| Compound | Space group | System | Method | Remark | Result | lab value |
|---|---|---|---|---|---|---|
| Sc2GaAlO6 | Cm | Mg substituting for Sc (4-fold site), 12.5% Mg | B3LYP | - | calculated widest band gap in the vicinity of the Fermi level 3.051 eV; calculated E_LUMO − E_HOMO 1.850 eV; total spin moment per cell 1 Bohr magnetons; largest local spin magnetic moment μ_spin 0.744 Bohr magnetons | - |
| Ba₂TiPbO₆ | P4mm, #99 | - | vdW-DF-C09 | - | calculated widest band gap in the vicinity of the Fermi level 0.890 eV; calculated E_LUMO − E_HOMO 0.890 eV | - |
| YAgO₂ | P6₃/mmc, #194 | substitutional chlorine impurity at the oxygen site, 1 in 16 | r2SCAN meta-GGA | - | calculated widest band gap in the vicinity of the Fermi level 2.083 eV; calculated E_LUMO − E_HOMO 0.122 eV | - |
| GeSi₃O₈ | Cmmm, #65 | substitutional gallium impurity at the silicon site (site 2 of 2), 1 in 6 | r2SCAN meta-GGA | - | calculated widest band gap in the vicinity of the Fermi level 4.520 eV; calculated E_LUMO − E_HOMO 0.000 eV | - |
| YSc2AlN4 | P2/m | Sr substituting for Y, 1 in 4 | DFT (PBE) | - | calculated widest band gap in the vicinity of the Fermi level 0.387 eV; calculated E_LUMO − E_HOMO 0.000 eV | - |
| rutile-type VF₂ | - | substitutional carbon impurity at the fluorine site, under +0.5% of biaxial strain in the (001) plane, 1 in 16 | DFT (PBEsol) | - | calculated widest band gap in the vicinity of the Fermi level 0.406 eV; calculated E_LUMO − E_HOMO 0.000 eV | - |
| GaSe | - | neutral gallium on the selenium site in a sheet, 32-atom cell | r2SCAN meta-GGA | - | calculated widest band gap in the vicinity of the Fermi level 0.838 eV; calculated E_LUMO − E_HOMO 0.638 eV | - |
| Se | P3₁21, #152 | - | HSE06 hybrid DFT | - | calculated widest band gap in the vicinity of the Fermi level 1.145 eV; calculated E_LUMO − E_HOMO 1.145 eV | band gap 1.74 eV |
| HfZrTi₂O₈ | Cmm2, #35 | - | DFT (PBE) | - | calculated widest band gap in the vicinity of the Fermi level 2.364 eV; calculated E_LUMO − E_HOMO 2.364 eV | - |
| Ta₂O₅ | P2/m, #10 | substitutional nitrogen impurity at the oxygen site (site 1 of 3), 1 in 20 | HSE06@PBE | doubtful | calculated widest band gap in the vicinity of the Fermi level 2.037 eV | Ta2O5 (phase not stated): band gap 4.0 eV (n-type) |
| In₃Al₂P₂As₃ | Cm, #8 | neutral arsenic vacancy defect (site 2 of 3), 30-atom cell | r2SCAN meta-GGA | - | calculated widest band gap in the vicinity of the Fermi level 0.380 eV; calculated E_LUMO − E_HOMO 0.000 eV | - |
| CsCu₂I₃ | Cmcm, #63 | substitutional selenium impurity at the iodine site (5-fold site), 1 in 12 | PBE0+D4 | - | calculated widest band gap in the vicinity of the Fermi level 2.368 eV; calculated E_LUMO − E_HOMO 1.677 eV; total spin moment per cell 1 Bohr magnetons; largest local spin magnetic moment μ_spin 0.240 Bohr magnetons | - |
| KLaTi₂O₆ | P4/mmm, #123 | substitutional barium impurity at the lanthanum site, 1 in 4 | WC | - | calculated widest band gap in the vicinity of the Fermi level 1.847 eV; calculated E_LUMO − E_HOMO 0.000 eV | - |
| cubic K2SiF6 | Fm-3m | - | DFT-LDA | - | calculated widest band gap in the vicinity of the Fermi level 7.902 eV; calculated E_LUMO − E_HOMO 7.902 eV | optical gap 9.6 eV (powder, 7.3 K, exciton peak in synchrotron VUV luminescence excitation spectrum) |
| rhombohedral Al4C3 | R-3m | - | HSE03 | - | calculated widest band gap in the vicinity of the Fermi level 1.933 eV; calculated E_LUMO − E_HOMO 1.933 eV | band gap 3.0 eV (approximate value) |
| Ge₃SiO₈ | P2/m, #10 | - | PBE0@PBE | - | calculated widest band gap in the vicinity of the Fermi level 4.384 eV; calculated E_LUMO − E_HOMO 4.384 eV | - |